First-principles data

| Crystal | Space group | System | Method | Remark | Result | experimental value |
|---|---|---|---|---|---|---|
| Nb<sub>4</sub>O<sub>5</sub> | I4/m, no. 87 | - | r2SCAN0 | - | calculated band gap 0.00 eV | - |
| BaRuO3 | P321 | - | DFT-r2SCAN | - | mean atomic volume 14.6 Å³/atom | BaRuO3 (R-3m): volume 13.78 Å³/atom (diffraction) |
| Li5Ta6Se12 | Cm | - | DFT-r2SCAN | - | crystallographic density D<sub>x</sub> 7.62 g/cc; energy relative to competing phases 66 meV per atom; cohesive energy per atom 4.81 eV/atom; density of states at the Fermi level 0.23 per eV per atom | - |
| Ag<sub>6</sub>Pd<sub>5</sub>Sb | P4/mmm, no. 123 | - | DFT-r2SCAN | - | shear modulus G 41 GPa; Young's modulus E 111 GPa | - |
| BaCu2Te2 | Pnma | - | DFT-r2SCAN | - | r2SCAN-calculated ε<sub>inf</sub> 10.45 | - |
| PtSiS | P2<sub>1</sub>3, no. 198 | - | DFT-PBEsol | - | bulk modulus B<sub>0</sub> 167 GPa | - |
| FeRbAs<sub>2</sub>O<sub>7</sub> | P2<sub>1</sub>/c, no. 14 | - | r2SCAN+U | - | maximum atomic magnetic moment μ<sub>max</sub> 4.04 μ_B; magnetization 0.00 T; energy of the lowest non-ferromagnetic order relative to the ferromagnetic state -13 meV per magnetic atom | - |
| MoCu<sub>2</sub>O<sub>4</sub> | I-4, no. 82 | - | DFT-r2SCAN | - | mean atomic volume 13.8 Å³/atom | - |
| Sc2Fe2RuAl | Cmcm | temperature: 1600 | PET-OMat | - | maximum minus minimum axial CTE (300–1600 K, uMLIP MD) 5.1 10⁻⁶/K | - |
| Zn<sub>2</sub>BeP<sub>6</sub> (100) surface | Pna2<sub>1</sub>, no. 33 | - | the study of adsorption in HSE06+D4 (starting from r2SCAN's structures) | - | CO adsorption energy (HSE06+D4) -1.00 eV | - |
| Au<sub>2</sub>Ag | Immm, no. 71 | dilute solid solution of uranium | DFT-r2SCAN | - | solution energy of U on the Ag site -0.62 eV; solution energy of U on the Ag site at saturation 1.05 eV; misfit volume of substitutional uranium on the silver sublattice 14.6 Å^3; U_Ag–vacancy binding energy 0.39 eV | - |
| YAu3Zn2 | P-3m1 | - | DFT-PBEsol | - | bulk modulus B<sub>0</sub> 113 GPa | - |
| Rb2LiVSe4 | Fddd | - | DFT-HSE06 | - | calculated band gap 2.07 eV | - |
| Ni<sub>2</sub>WV<sub>3</sub>N (110) surface | Fd-3m, no. 227 | non-spin-polarized | DFT-r2SCAN | - | E<sub>surf</sub> 3.01 J/m^2 | - |
| Ge<sub>11</sub>Si<sub>13</sub>As<sub>2</sub>S<sub>52</sub> | P1, no. 1 | - | r2SCANh | - | mean atomic volume 23.3 Å³/atom | - |
| Sc<sub>2</sub>Ge | Pnma, no. 62 | - | DFT-r2SCAN | - | formation energy per atom -0.74 eV/atom | - |
| CoGe | Pnma, no. 62 | non-spin-polarized | DFT-r2SCAN | - | formation energy per atom -0.04 eV/atom | - |
| Pd<sub>5</sub>La<sub>2</sub>Si<sub>2</sub> (113) surface | P4/mmm, no. 123 | - | DFT-r2SCAN | - | E<sub>surf</sub> 1.24 J/m^2 | - |
| MoBi<sub>6</sub>O<sub>9</sub>Cl<sub>6</sub> | C2/m, no. 12 | gap: HSE06, wavelength: 589, thickness: 500 | an independent-particle absorption spectrum with spin-orbit coupling (r2SCAN, with HSE06's shift) | - | calculated energy of the absorption threshold above the fundamental gap, including spin–orbit interaction 0.49 eV; SOC-included refractive index at a wavelength of 589 nm 2.47; optical birefringence at λ = 589 nm with spin-orbit interaction 0.118 | - |
| Ti<sub>2</sub>HfSi<sub>6</sub> (010) surface | Cmcm, no. 63 | - | DFT-r2SCAN | - | E<sub>surf</sub> 1.77 J/m^2 | - |
| PbZn2(PO4)2 | P21/c | - | DFT-r2SCAN | - | calculated smallest direct band-gap energy E<sub>g</sub>,dir 4.89 eV | - |
| Nb<sub>6</sub>Ca<sub>5</sub>NaO<sub>19</sub> | C2, no. 5 | - | DFT-r2SCAN | with most of the surface rearranged | particle elongation (Gibbs–Wulff construction) 1.01; equilibrium crystal shape (ECS) flatness 2.28; fractional area of the dominant set of symmetry-equivalent faces on the Wulff polyhedron 54 %; mean surface energy of the equilibrium morphology 0.80 J/m^2; E<sub>f</sub> of a 5 nm nanoparticle -2.959 eV/atom; Wulff shape sphericity Ψ 0.79 | - |
| RaSi<sub>2</sub>S<sub>5</sub> | Fd-3m, no. 227 | - | DFT-r2SCAN | - | bulk modulus B<sub>0</sub> 31 GPa | - |
| MnMg<sub>3</sub>O<sub>5</sub> | C2/m, no. 12 | - | DFT-HSE06 | - | mean atomic volume 9.9 Å³/atom | - |